First-principles data

Within r2SCAN meta-GGA, the (010) face of CsK2NaGe2Si2 in Pnma, No. 62 (remark: may be polar) is found to have a surface energy of 0.33 J/m2.
Sr3O2(SO4) in P-1 was studied in r2SCAN meta-GGA, where its density equals 4.19 g/cm³, its energy above competing phases equals 126 meV/atom and its cohesive energy equals 5.06 eV/atom.
Within r2SCAN+rVV10, Cr2MnAs2 in P4/nmm is found to have a volume of 16.0 Å³/atom.
Within r2SCAN+rVV10, RbCdInBi2 in P2/m, No. 10 is found to have a formation energy of -0.28 eV/atom.
Within r2SCAN meta-GGA, lanthanum aluminium oxide in P-1, No. 2 is found to have a volume of 14.3 Å³/atom. Measurements on LaAlO3 (Pm-3m) find a volume of 11.08 Å³/atom (diffraction).
Lu2ZrO5 in Cmcm, No. 63 was studied in PET-MAD, harmonic, on a structure that the potential relaxed and DFT didn't, where its lowest optical phonon at Γ (negative if imaginary) by a learned potential equals 80 cm⁻¹, its highest phonon at Γ without the LO shift by a learned potential equals 698 cm⁻¹, its lowest phonon among the waves that double the cell (negative if imaginary) by a learned potential equals 37 cm⁻¹, its most imaginary phonon (negative, or 0 if there is none) by a learned potential equals 0 cm⁻¹, its top of the phonon spectrum by a learned potential equals 727 cm⁻¹ and its mean phonon frequency by a learned potential equals 323 cm⁻¹.
The (010) face of orthorhombic cobalt ditelluride was studied in r2SCAN+D4, where its work function equals 4.64 eV.
Within LDA, by the generalised Bloch theorem, Mn3Ni3N2 in C2, No. 5 is found to have a gain of a spin spiral over the lowest collinear order, by the generalised Bloch theorem of 5.1 meV per magnetic atom and a period of the spin spiral, by the generalised Bloch theorem of 13 Å.